## Pb2ZrO4 (I4/mmm), at 12 GPa
evGW0@PBEsol results
computed lowest direct band-gap energy E_dir: 2.385 eV

## Zn2Hg3SeTe4 (Immm)
r²SCAN results
volume per atom: 25.5 A^3/atom

## CaAl2Sb (P4/mmm), in the CaIn2Sb lattice
HSE results
density of states within about 0.2 eV of the Fermi energy: 0.426 states/eV per atom

## Ti2N2O (P-3m1)
DFT-LDA results
remark: doubtful: the gap is so narrow that the bands may be inverted
electron band mass: 0.69 m_0

## Rh4Sb4SeS3 (R3), -1.5% (0001) biaxial strain
r²SCAN results
directionally averaged hole effective mass (harmonic mean): 0.385 m_0
ΔE vs. the undeformed cell: 6.892 meV/atom
mean in-plane stress σ_∥ (positive = tensile): -3.909 GPa

## SrSbO3 (C2/m)
GGA-PBEsol results
absorption index k at 193 nm: 1.158

## MgGeO3 (P2_1/m)
r²SCAN results
computed energy gap: 4.04 eV
lab value: MgGeO3 (Pbca): optical gap = 5.68 eV (polycrystal, 295 K, diffuse reflectance)

## SrTiF6 (Fm-3m)
GGA-PBEsol results
formation enthalpy: -3.67 eV/atom

## RePt3 (P6_3/mmc)
MS1 results
volume per atom: 14.7 A^3/atom

## AgIn6Sn (P4/mmm)
MACE-MPA-0 (machine-learned potential) results
remark: without LO-TO splitting
top zone-centre optical mode: 108 1/cm

## Al4CO4 (Cmc2_1), -1% (001) biaxial strain
G0W0+BSE results
RI at 589 nm (incl. excitons): 1.851
lab value: unstrained Al4CO4 (orthorhombic): refractive index = 1.985 (at 589 nm, least principal value)

## PbNiO3 (Pm-3m)
r2SCAN+rVV10 results
remark: doubtful: it includes the strain energy of another functional's geometry
formation enthalpy: -0.98 eV/atom

## TaTiMo5Pd (Immm)
GGA-PBEsol results
formation enthalpy: -0.01 eV/atom

## Pd4Cu3Ag2 (Immm)
PET-MAD-S 1.6 (machine-learned potential) results
bulk modulus K: 134 GPa

## RuPtNiAl (F-43m)
r2SCAN+SOC results
remark: doubtful: the average over energy may be far from the value at the Fermi level itself, and can even change the other way
density of states within about 0.2 eV of the Fermi energy: 1.379 states/eV per atom

## Ti4CoZn3 (P4/mmm)
RPA@PBEsol results
remark: doubtful: it includes the strain energy of another functional's geometry
formation enthalpy: -0.22 eV/atom

## LiCdSeH (R-3m), in the LiZnSeH lattice
PBEsol+D3(BJ) results
remark: doubtful: it relaxed to a cell whose proportions differ from the given one's by over 8%
directionally averaged hole effective mass (harmonic mean): 0.425 m_0

## zinc-blende HgO
HSE06+D3(BJ) results
computed energy gap: 0.00 eV
lab value: HgO (montroydite, Pnma): band gap = 1.9 eV

## CSe2 (Pbcn)
HSE06+D3 results
remark: doubtful
electron band mass: 1.25 m_0

## Ga2Al2NSb3 (Cm)
r²SCAN results
average distance from the Sb site to its 4 nearest neighbors: 2.639 Å

## Ta2Pt2GeSi (Pmc2_1), in the Ta2Ni2GeSi lattice
HSE results
density of states within about 0.4 eV of the Fermi energy: 0.345 states/eV per atom

## MgScHf (I4mm)
GGA-PBEsol results
volume per atom: 22.2 A^3/atom

## C10H22MnN4O16P4 (P-1), at 5 GPa
rev-vdW-DF2+U results
maximum local spin moment: 4.650 μB

## C14H24N2NiO15P4 (C2/c), at 1.5 GPa
DFT-LDA results
computed energy gap: 1.46 eV